Formula  Space group  System  Theory  Remark  Result  experiment
Nb₃Ti  Fm3̄m  neutral Nb vacancy (next to 4 Nb and 4 Ti), 32-atom supercell  v2-sregTM  -  density of electronic states g(E) within roughly 0.4 eV on either side of the Fermi level 1.534 states/eV per atom  -
Pd₈MgCa₃  Cm  neutral Mg antisite on the Pd site (site 3 of 4), 36-atom supercell  HISS  -  density of electronic states g(E) within roughly 0.4 eV on either side of the Fermi level 0.277 states/eV per atom  -
Ir₂SrGe₂  I4/mmm  Pt dopant on an Ir site, 1 of 10 replaced  r²SCAN  -  density of electronic states g(E) within roughly 0.4 eV on either side of the Fermi level 0.272 states/eV per atom  -
Fe3Al  Fm-3m  -  TM  -  density of electronic states g(E) within roughly 0.4 eV on either side of the Fermi level 0.936 states/eV per atom; degree of spin polarisation around E_F -36.86 %; largest atomic spin magnetic moment 2.339 Bohr magnetons  ordered moment = 1.46 μB (D03, for Fe, Fe1 site)
LaBaSb  I4/mmm  -  HSE06  -  density of electronic states g(E) within roughly 0.4 eV on either side of the Fermi level 0.885 states/eV per atom  -
Pt2PdF9  P321  -  HSE06  doubtful: the run may have ended in a false, metastable or unconverged electronic or spin state  density of electronic states g(E) within roughly 0.4 eV on either side of the Fermi level 0.338 states/eV per atom  -
CsTi5Se8  C2/m  Bi substituting for Se (site 3 of 4), 1 in 16  r²SCAN  -  density of electronic states g(E) within roughly 0.4 eV on either side of the Fermi level 0.616 states/eV per atom  -
SnGe  Cm  neutral Li interstitial, 36-atom cell  r2SCAN+SOC  -  density of electronic states g(E) within roughly 0.4 eV on either side of the Fermi level 0.137 states/eV per atom  -
L10 PtNi  P4/mmm  -  GGA-PBEsol  -  density of electronic states g(E) within roughly 0.4 eV on either side of the Fermi level 1.508 states/eV per atom; degree of spin polarisation around E_F -32.41 %; largest atomic spin magnetic moment 0.703 Bohr magnetons  Ni0.5Pt0.5 (alloy, Fm-3m): ordered moment = 0.28 μB (for Ni, magnetic diffuse neutron scattering)
Fe₉Ta₂Sc  C2/m  Pb dopant on a Ta site, 1 of 6 replaced  GGA-PBEsol  -  density of electronic states g(E) within roughly 0.4 eV on either side of the Fermi level 1.094 states/eV per atom; degree of spin polarisation around E_F -6.82 %; cell spin magnetic moment 39.09 Bohr magnetons; largest atomic spin magnetic moment 1.955 Bohr magnetons  -
InAgPdHf  F4̄3m  Zn dopant on an In site, 1 of 8 replaced  r²SCAN  -  density of electronic states g(E) within roughly 0.4 eV on either side of the Fermi level 0.403 states/eV per atom  -
Mo₅Sc  Cmmm  -  r²SCAN  -  density of electronic states g(E) within roughly 0.4 eV on either side of the Fermi level 0.602 states/eV per atom  -